According to r²SCAN, CaHfPt2 in P4/mmm has a formation energy per atom of -1.08 eV/atom.
According to r²SCAN, Sr2La2O5 in C2/c has a formation energy per atom of -3.31 eV/atom.
According to HSE06+D3, Y3CuSiS7 in P63 has a formation energy per atom of -1.83 eV/atom.
According to r²SCANh, DyO(NO3) in Aem2 has a formation energy per atom of -1.81 eV/atom.
Measurements on Sn (I4/mmm) find a formation enthalpy of -0.5 kcal/mol (II). At the r²SCAN+rVV10 level, bct Sn in I4/mmm shows a formation energy per atom of 0.18 eV/atom.
According to r²SCAN, ordered UGe1.5Si1.5 in Pmmm has a formation energy per atom of -0.28 eV/atom.
At the r²SCAN+rVV10 level, Sr5CrN5 in C2/m shows a formation energy per atom of -1.02 eV/atom.
According to HSE06+D3, Bi2Te2S in R-3m has a formation energy per atom of -0.32 eV/atom.
According to r²SCAN, Y5Ni2Bi in I4/mcm has a formation energy per atom of -0.48 eV/atom.
At the r²SCAN level, LiSrP in P63/mmc shows a formation energy per atom of -1.15 eV/atom.
At the r²SCAN+rVV10 level, BeIn2S4 in I-42m shows a formation energy per atom of -0.88 eV/atom.
In the lab, Ta2O5 (phase not stated) shows a formation enthalpy of -2100 kJ/mol (298 K). According to r²SCAN, B-Ta2O5 in C2/c (NSP calculation) has a formation energy per atom of -3.09 eV/atom.
At the HSE06 level, pyrite-type ZnSe2 shows a formation energy per atom of -0.45 eV/atom.
According to r²SCAN+rVV10, Bi2Sb2Te3Se3 in R3m has a formation energy per atom of -0.29 eV/atom.
At the r²SCAN level, Nd5AsSe4 in Immm shows a formation energy per atom of -2.07 eV/atom.
According to r²SCAN+rVV10, La2Ni2Te in P-6m2 has a formation energy per atom of -0.85 eV/atom.
At the r²SCAN+rVV10 level, Co2PdTe6 in P-31m shows a formation energy per atom of -0.24 eV/atom.
According to HSE06, BiIn3S6 in P21/m has a formation energy per atom of -0.58 eV/atom.
According to r²SCAN, Zr4NiP in I422 has a formation energy per atom of -0.75 eV/atom.
At the r²SCAN level, Hf4GaN2 in P63/mmc shows a formation energy per atom of -1.24 eV/atom.
Measurements on ZnSe (F-43m) find a formation enthalpy of -163 kJ/mol, or -0.8447 eV/atom (298 K). At the r²SCAN+rVV10 level, zinc-blende ZnSe in F-43m shows a formation energy per atom of -0.83 eV/atom.
At the r²SCAN level, Sn3WO6 in R-3 shows a formation energy per atom of -1.65 eV/atom.
In experiments on Na2Ti3O7 (P21/m), the formation enthalpy is -3482 kJ/mol (298 K, Kubaschewski's thermochemical tables). At the r²SCANh level, Na2Ti3O7 in P21/m shows a formation energy per atom of -3.05 eV/atom.
At the r²SCAN+U level, Cu3MgFe2O8 in C2/m shows a formation energy per atom of -1.23 eV/atom.